Computed values

Formula	Symmetry	Case	Method	Remark	Volume [Å³/atom]	measured
L10 PdZn	P4/mmm, tetragonal	-	r2SCAN	-	13.9	volume = 14.06 Å³/atom (diffraction)
MgZn2O3	I-4m2, tetragonal	uniaxial strain ε = +3% along [001]	rigid-ion Morse (force field)	-	11.8	-
tungsten diarsenide (WAs2)	C2/m, monoclinic	-	PBEsol	-	16.7	-
CdHgSe2	P-4m2, tetragonal	-	LDA	-	27.6	-
ε-zirconium dihydride	-	-	PBEsol	-	8.9	volume = 9.13 Å³/atom (diffraction)
cubic BAs	F-43m	-2.25% uniaxial strain along [110]	optB88-vdW	-	13.9	unstrained BAs (F-43m): volume = 13.63 Å³/atom (diffraction)
hafnium silicate (HfSiO4)	I41/amd, tetragonal	-	LDA	-	10.4	volume = 10.73 Å³/atom (diffraction)
mercuric fluoride (HgF2)	Fm-3m, cubic	uniaxial strain ε = -1.6% along [111]	PBEsol	-	14.2	unstrained HgF2 (Fm-3m): volume = 14.17 Å³/atom (diffraction)
HfSiC2	P3m1, trigonal	at 6 GPa	AM05	-	12.5	-
K4Mg4SbP3	I4mm, tetragonal	-	PBEsol	-	26.4	-
rock-salt cadmium telluride	Fm-3m, cubic	-	PBEsol	-	27.1	CdTe (F-43m): volume = 34.01 Å³/atom (diffraction)
CuIr	P-6m2	-	vdW-DF-cx	-	13.2	-
rutile ruthenium(IV) oxide	-	-	LDA	-	10.1	volume = 10.45 Å³/atom (diffraction)
wurtzite CdS	P63mc	-	LDA	-	24.1	volume = 25.12 Å³/atom (diffraction)
lithium zirconium nitride (Li2ZrN2)	P-3m1, trigonal	-1.6% biaxial strain parallel to (0001)	PBEsol	-	9.7	-
CSi5	I-4m2, tetragonal	-	PET-OMAD-S (machine-learned potential)	-	16.3	-
hcp Al	P63/mmc	-	PBEsol	-	16.3	Al (Fm-3m): volume = 16.41 Å³/atom (diffraction)
stishovite (silica)	P42/mnm, tetragonal	-	PET-OMAD-S (machine-learned potential)	-	7.9	volume = 7.75 Å³/atom (diffraction)
D022 titanium trialuminide	-	uniaxial strain ε = +2% along [110]	EAM (force field)	doubtful: it relaxed to a cell whose proportions differ from the given one's by over 8%	16.8	-
hcp scandium	P63/mmc, hexagonal	-	PW91	-	24.4	volume = 24.81 Å³/atom (diffraction)
barium carbonate (BaCO3)	R3m, rhombohedral	uniaxial strain ε = +3% along [0001]	PBEsol	-	15.0	unstrained BaCO3 (Pnma): volume = 15.23 Å³/atom (298 K, diffraction)
body-centered cubic vanadium	-	at 4 GPa	LDA	-	12.4	V (Im-3m) at ambient pressure: volume = 13.78 Å³/atom (diffraction)
MgCdS2	P-4m2, tetragonal	+1% biaxial strain parallel to (001)	PBEsol	-	23.7	-
vanadium aluminum carbide MAX phase	-	at 3 GPa	PET-MAD-S 1.6 (machine-learned potential)	-	11.6	-
B2 ScAg	Pm-3m	-	PBE	-	20.3	volume = 19.86 Å³/atom (diffraction)
palladinite (palladium(II) oxide)	-	at 15 GPa	PBE	-	12.0	PdO (P42/mmc) at ambient pressure: volume = 12.23 Å³/atom (diffraction)
cesium potassium antimonide (CsK2Sb)	Fm-3m, cubic	at 6 GPa	PBEsol	-	30.6	-
Zr2Ni	I4/mcm, tetragonal	-	PBE	-	18.4	volume = 18.32 Å³/atom (diffraction)
VFeSb	F-43m, cubic	-	PBEsol	-	15.6	-
zinc-blende aluminum phosphide	-	uniaxial strain ε = -1% along [111]	r2SCAN	-	20.4	-
zinc germanium nitride (ZnGeN2)	R-3m, rhombohedral	+1% biaxial strain parallel to (0001)	MACE-MPA-0 (machine-learned potential)	-	10.3	unstrained ZnGeN2 (Pna21): volume = 11.40 Å³/atom (diffraction)
PtS	P42/mmc	-	PBE	-	19.0	volume = 18.36 Å³/atom (diffraction)